First-principles data

PET-OMat-S+D3(BJ) (machine-learned potential) gives AlBr₂I (#2) (under an applied pressure of 2 GPa) a lowest optical-branch frequency at the BZ center (negative for an imaginary mode) of 46.41 cm-1.
When In2O3 (cubic bixbyite, Ia-3) at ambient pressure is measured, the highest zone-centre phonon is 628 cm⁻¹ (powder, 300 K, Raman scattering). DFT (PBEsol) predicts that In₂O₃ (indium(III) oxide) (#194) (under an applied pressure of 6 GPa) (remark: without LO-TO splitting) has a maximum zone-center phonon frequency (no LO-TO splitting) of 631 cm-1.
MACE-MPA-0 (machine-learned potential) gives the molybdenum cobalt silicide Mo₄CoSi (#97) a mean atomic volume of 14.1 Å³ per atom.
DFT (PBEsol) gives BaAl₂S₄ (barium thioaluminate) (#97) a static dielectric constant ε_0 of 8.8.
PET-OMat-S (machine-learned potential) gives HgCd₃Se₂Te₂ (#156) a lowest optical-branch frequency at the BZ center (negative for an imaginary mode) of 20.90 cm-1.
r2SCAN meta-GGA gives AgAlSe₂ (silver aluminium selenide) (#84) a G_H of 5.43 GPa, an E_Hill of 13.92 GPa, an elastic modulus C11 of 17.14 GPa, an elastic modulus C12 of 3.02 GPa and an elastic modulus C13 of 4.52 GPa.
HSE06 hybrid DFT predicts that the Ta-W-Ir compound TaWIr₆ (#187) (remark: without LO-TO splitting) has a maximum zone-center phonon frequency (no LO-TO splitting) of 212 cm-1.
DFT-LDA predicts that the thallium cadmium fluoride Tl₂CdF₄ (#139) has a calculated VBM–CBM gap of 3.27 eV.
r2SCAN meta-GGA predicts that B₂NP (#122) (-3.6% (001) biaxial strain) has a mean atomic volume of 8.1 Å³ per atom.
DFT (PBEsol) predicts that NbMo2C2 (R-3m) has an elastic modulus C33 of 491.4 GPa, an elastic modulus C44 of 96.21 GPa, a Poisson's ratio (Voigt–Reuss–Hill average) of 0.304, an aggregate compressional wave velocity V_P of 7.381 km/s, a transverse sound velocity v_t of the polycrystalline aggregate of 3.915 km/s and a θ_D^el of 572.8 K.
rMS-RPBEl gives RbBrF₆ (rubidium hexafluorobromate) (#166) a mean atomic volume of 20.5 Å³ per atom.
DFT (PBEsol) predicts that the lanthanum gold sulfide La₅AuS₈ (#82) has a ΔH_f of -1.94 eV per atom.
HISS+SOC predicts that the tantalum tungsten vanadium carbide TaWV₂C₄ (#10) has an electronic DOS in a window of about ±0.2 eV centered on the Fermi energy of 0.314 states/eV per atom.
DD-RSH-CAM gives Sr2PtSe (P4/mmm) (on the lattice of Ba2PtSe) a calculated minimum direct energy gap of 1.970 eV.
DFT (PBEsol) predicts that the tungsten niobium carbide W₄NbC₅ (#38) (remark: without LO-TO splitting) has a maximum zone-center phonon frequency (no LO-TO splitting) of 672 cm-1.
r2SCAN meta-GGA gives the manganese tin selenide Mn₂SnSe₄ (#65) (same cell size and shape as Mn₂SnS₄) a mean nearest-neighbour distance of 2.610 Å and an avg. 1NN shell distance (Se site) of 2.622 Å.
DFT-LDA gives the Zr-Hf-Ru compound ZrHf₂Ru (#99) (same cell size and shape as ZrTa₂Ru) an electronic DOS in a window of about ±0.2 eV centered on the Fermi energy of 1.016 states/eV per atom and an average Fermi velocity of 3.940 10⁵ m/s.
rMS-RPBEl predicts that Fe6ZnSi (P4/mmm) has a ΔH_f of -0.12 eV per atom.
r2SCAN meta-GGA gives NaTaF₆ (sodium hexafluorotantalate) (#225) (remark: doubtful) an orientationally averaged effective hole mass (harmonic average) of 5.300 mₑ.
PET-OMAD-S (machine-learned potential) predicts that ZrTaVSi6 (P2) has a G_H of 110.0 GPa, an E_Hill of 267.2 GPa, a Poisson's ratio (Voigt–Reuss–Hill average) of 0.215, an aggregate compressional wave velocity V_P of 6.919 km/s, a transverse sound velocity v_t of the polycrystalline aggregate of 4.169 km/s and a θ_D^el of 565.0 K.
HSE06 hybrid DFT gives BaAsPN₄ (#9) a calculated VBM–CBM gap of 3.82 eV.
PET-OMAD-S (machine-learned potential) predicts that the Pd-Cu compound Pd₃Cu (#47) has a mean atomic volume of 13.8 Å³ per atom.
optB88-vdW gives SnGeSe4 (P-42c) (remark: doubtful: it includes the strain energy of another functional's geometry) a ΔH_f of -0.24 eV per atom.
r2SCAN meta-GGA gives VGe₂ (vanadium digermanide) (#139) (shear strain of +1.8% between the [001] and [110] directions) an electronic DOS in a window of about ±0.2 eV centered on the Fermi energy of 0.409 states/eV per atom, an average Fermi velocity of 5.170 10⁵ m/s, a strain energy per atom of 2.264 meV per atom and a shear stress τ of 2.769 GPa.